{"compound": "Ba₂₁P₄S₁₄", "space_group": "C2/m, no. 12", "system": "spin-paired calculation", "method": "r2SCAN+rVV10", "volume [Å³ per atom]": 36.9}
{"compound": "RuC₂O₂Cl₂", "space_group": "C2/c, no. 15", "method": "r2SCAN", "calculated least direct gap [eV]": 2.98}
{"compound": "La₃Ca₂Ge₃", "space_group": "P6₃/mcm, no. 193", "system": "(10-10) surface plane", "method": "PBEsol", "surface energy [J/m²]": 0.93}
{"compound": "Mn₂Hg₂₉Li₄Se₃₂", "space_group": "Cmm2, no. 35", "system": "temperature: 1200", "method": "PET-OMat, by classical dynamics at 300 K", "linear thermal expansion at 300 K in dynamics under a universal potential [10⁻⁶/K]": 12.0}
{"compound": "Y₃CBi", "space_group": "Cmmm, no. 65", "method": "r2SCAN", "density [g/cm³]": 6.66, "energy above competing phases [meV/atom]": -4, "cohesive energy [eV/atom]": 5.16, "states at Fermi level [per eV per atom]": 0.50}
{"compound": "Bi₂₃GdTeSe₂₉S₆", "space_group": "Cm, no. 8", "method": "r2SCAN+rVV10", "remark": "the magnetic order is undecided", "largest atomic moment [μB]": 6.98, "magnetisation [T]": 0.05, "lead of parallel spins over the best other order [meV per magnetic atom]": 0.0}
{"compound": "CrNa₂Ge₈Te₁₁", "space_group": "P1, no. 1", "system": "(1 3 0) surface plane", "method": "r2SCAN", "surface energy [J/m²]": 0.20}
{"compound": "TaGaCs₂Se₄S", "space_group": "C2, no. 5", "method": "r2SCAN+rVV10", "formation energy [eV per atom]": -1.20}
{"compound": "antiperovskite AuRb₃O", "method": "r2SCAN+rVV10", "bulk modulus [GPa]": 20}
{"compound": "Y₆Nd₆B₅I₄₉", "space_group": "C2, no. 5", "method": "r2SCAN", "volume [Å³ per atom]": 57.6}
{"compound": "Sr2SnSiAs4", "space_group": "C2/c", "method": "r2SCAN", "shear modulus [GPa]": 25, "Young's modulus [GPa]": 64}
{"compound": "Fe₉AcSi₄", "space_group": "P6₃/mmc, no. 194", "method": "r2SCAN", "volume [Å³ per atom]": 13.7}
{"compound": "HgPt₄La", "space_group": "Cmmm, no. 65", "system": "(1 3 0) surface plane", "method": "r2SCAN", "surface energy [J/m²]": 1.30}
{"compound": "SnZnN₂", "space_group": "P31m, no. 157", "system": "(10-10) surface plane", "method": "r2SCAN+rVV10", "ionization energy [eV]": 4.88}
{"compound": "AlSiCN", "space_group": "Pca2₁, no. 29", "method": "a search for surface states (r2SCAN)", "remark": "may differ on a face or cut of like energy", "calculated part of the gap that surface states fill [eV]": 0.93, "calculated reach of filled surface states into the gap [eV]": 0.00, "calculated reach of empty surface states into the gap [eV]": 0.93}
{"compound": "Ru2GaAl", "space_group": "Fm-3m", "system": "(210) surface", "method": "r2SCAN", "surface energy [J/m²]": 2.43}
{"compound": "CsLa8Au2Ge2As5Te2", "space_group": "P-3m1", "method": "r2SCAN+rVV10", "formation energy [eV per atom]": -1.48}
{"compound": "Re3Al2Si4", "space_group": "Fmmm", "method": "r2SCAN", "calculated band gap [eV]": 0.00}
{"compound": "Pd₄Rh₂Co₃", "space_group": "R-3m, no. 166", "method": "r2SCAN", "bulk modulus [GPa]": 204}
{"compound": "Al₂CuRu", "space_group": "P4/mmm, no. 123", "system": "(1 0 2) surface plane", "method": "r2SCAN", "surface energy [J/m²]": 1.91}
{"compound": "CuRbSe", "space_group": "Pnma, no. 62", "method": "PBEsol", "volume [Å³ per atom]": 27.0}
{"compound": "Nb2Au2Hg7Pb5S4", "space_group": "Pm", "system": "(001) surface", "method": "r2SCAN", "surface energy [J/m²]": 0.06}
{"compound": "In₂Ti₇B₁₂", "space_group": "P-6m2, no. 187", "method": "r2SCAN", "mean surface energy of the equilibrium shape [J/m²]": 0.84, "share of the equilibrium shape on its main form of face [%]": 80, "flatness of the equilibrium shape": 8.85, "elongation of the equilibrium shape": 1}
{"compound": "BeIr₂", "space_group": "P-3m1, no. 164", "system": "(0001) surface plane", "method": "r2SCAN+rVV10", "surface energy [J/m²]": 1.76}
{"compound": "Ga₂Fe₃", "space_group": "C2/m, no. 12", "system": "(1 0 0) surface plane", "method": "r2SCAN", "surface energy [J/m²]": 1.57}
{"compound": "SnLa₂Se", "space_group": "R-3m, no. 166", "method": "r2SCAN", "volume [Å³ per atom]": 32.5}
{"compound": "Sn₆Cu₆Sc₅Cs₂", "space_group": "P3m1, no. 156", "method": "r2SCAN+rVV10", "magnetic moment [μB per atom]": 0.00}
{"compound": "Li₈GeO₆", "space_group": "P6₃cm, no. 185", "method": "r2SCAN", "volume [Å³ per atom]": 9.2, "experiment": "volume = 9.37 Å³/atom (diffraction)"}
{"compound": "Be₃Cr₂Si", "space_group": "P4₃32, no. 212", "system": "(1 1 0) surface plane", "method": "r2SCAN", "surface energy [J/m²]": 2.12}
{"compound": "Co₂SiP", "space_group": "P2₁/m, no. 11", "system": "(0 0 1) surface plane, spin-paired calculation", "method": "r2SCAN", "surface energy [J/m²]": 2.12}
{"compound": "AlSc₂SiSe₄", "space_group": "P-3m1, no. 164", "method": "HSE06", "formation energy [eV per atom]": -1.28}
{"compound": "MnHfSi", "space_group": "Pnma, no. 62", "method": "SCAN", "formation energy [eV per atom]": -0.68}